compound; space group; case; method; remark; result; measured
CoPtGe2; Pmn21; (100) surface, 5.4 Å film; revPBE; -; WF 4.5 eV; -
(010) Al2As3Ga surface; Imm2; 6.1 Å film; SCAN; -; calculated minimum direct band gap 0.933 eV; -
columbium (Nb); -; (111)-oriented surface, 5.6 Å film; DFT-LDA; -; "mean distance to the closest neighbouring atom 2.603 Å; geometric slab thickness excluding atomic radii 4.110 Å; smallest interatomic separation 2.587 Å"; -
HfO8Zr3; Amm2; Zr-site Nb (site 2 of 2), 1 in 6; DFT (PBEsol); -; "total magnetic moment per cell 0.999 μ_B; maximum site-projected spin moment 0.715 μ_B"; -
Bi2InS6Sb; Cm; -; PBE+D3(BJ); -; calculated minimum direct band gap 0.889 eV; -
Ta; Im-3m; (110) surface, 18.8 Å film; DFT (PBE); -; "mean distance to the closest neighbouring atom 2.833 Å; geometric slab thickness excluding atomic radii 16.24 Å; smallest interatomic separation 2.794 Å"; -
zinc tin trioxide (ZnSnO3); C2/m; (100)-oriented surface, 19.0 Å film; DFT (PBE); -; calculated electronic band gap 0.5 eV; bulk ZnSnO3 (R-3): band gap = 3.7 eV (powder, optical absorption)
(010) CHfN2Ti2 surface; Immm; 8.8 Å film; r²SCAN+rVV10; -; WF 2.9 eV; -
AgBi3Na2S6; P-1; neutral Bi-on-Na antisite defect, 24-atom cell; DFT (PBE); -; "calculated largest eigenvalue gap in the neighborhood of the Fermi level 0.910 eV; calculated E_gap (HOMO-LUMO) 0.000 eV"; -
MgSe2Sr; P4/mmm; -; PET-OMAD-S (machine-learned potential); -; volume 26 Å³ per atom; -
(101) tetragonal barium iron arsenide surface; I4/mmm; 11.4 Å film; DFT (PBE); doubtful; surface formation energy 1.2 J/m^2; -
(110) B2 AgSc surface; Pm-3m; 9.6 Å film; DFT (PBE); -; density of states within about 0.2 eV of the Fermi energy 1.060 states/eV per atom; -
(100) B4Co2Mo surface; Immm; 4.5 Å film; DFT (PBE); -; surface formation energy 3.1 J/m^2; -
(100) CGeMn2Y surface; Cmcm; 7.4 Å film; r2SCAN meta-GGA; doubtful; WF 3.8 eV; -
alpha-trisilicon tetranitride; P31c; -; r2SCAN meta-GGA; doubtful: it includes the strain energy of another functional's geometry; ΔH_f -1.3 eV/atom; formation enthalpy = -850.9 kJ/mol (α)
Cl12Cs7Pb2Rb; R32; -; DFT (PBE); -; energy relative to the composition-weighted average of Cs4PbCl6 and Rb4PbCl6 in their R-3c forms -3.747 meV per atom; -
(11-20) Al2As5B3 surface; R3m; 5.4 Å film; DFT (PBEsol); -; surface formation energy 0.8 J/m^2; -
C2SiTa; P3m1; -; DFT (PBEsol); -; density of states within about 0.4 eV of the Fermi energy 0.317 states/eV per atom; -
PAsO4; Pnma; sheet, 1 layer; PBEsol+D3(BJ); -; ionization potential 8.3 eV; -
(010) AlAsAuBr surface; Cc; 13.7 Å film; DFT (PBEsol); -; surface formation energy 0.3 J/m^2; -
GaAl2PAs2; Cm; neutral Al vacancy (next to 2 As and 2 P), 36-atom cell, from the pure elements; r2SCAN meta-GGA; -; ΔE_f 4.9 eV; -
(110) C11b Ni2Ta surface; -; 9.0 Å film; DFT (PBEsol); doubtful: it includes the strain energy of another functional's geometry; surface formation energy 2.7 J/m^2; -
hcp Pt; P63/mmc; (11-20) surface, 6.9 Å film; DFT (PBE); -; density of states within about 0.2 eV of the Fermi energy 1.728 states/eV per atom; -
orthorhombic GeS; Pnma; sheet, 4 layers; DFT-LDA; doubtful; m_h* (harmonic average over directions) 2.320 mₑ; -